Computed values

Sr2RhGa6, (10-10) film, ~10 Å thick, indexed on the ordered crystal's axes, outermost Ga replaced by In | PBEsol | ⟨dNN⟩ 2.702 Å | out-of-plane distance between the outermost atoms 9.206 Å | substituent–host NN distance in the slab 2.728 Å
PtTe2 (space group No. 186) | SG4 (remark: doubtful: it includes the strain energy of another functional's geometry) | formation energy per atom -0.4 eV atom⁻¹ [observed: PtTe2 (P-3m1): formation enthalpy = -81 kJ/mol, or -0.28 eV/atom (powder, 298.15 K, calorimetry)]